{"compound": "C38H40Cl6N6O2S2", "space_group": "P-1", "system": "at 1 GPa", "method": "DFT (LDA)", "remark": "doubtful: the cell isn't fully relaxed", "volume [Å³/atom]": 9.3, "experimental value": "C38H40Cl6N6O2S2 (P-1) at ambient pressure: volume 11.05 Å³/atom (173 K, diffraction)"}
{"compound": "Pd2YZn", "space_group": "R-3m", "method": "LAK", "density of states N(E) averaged over approximately EF ± 0.2 eV [states/eV per atom]": 0.462, "Fermi-surface average of vF [10⁵ m/s]": 6.284}